Simulation summary

Task: estimate the DFT (r2SCAN) result for GaZn3AgSe5 (P1).
Answer: volume 23.6 Å³/atom

Q: What does r2SCAN+rVV10 give for rock salt yttrium monotelluride?
A: The volume is 29.0 Å³/atom.
In experiments on it, the volume is 28.57 Å³/atom (diffraction).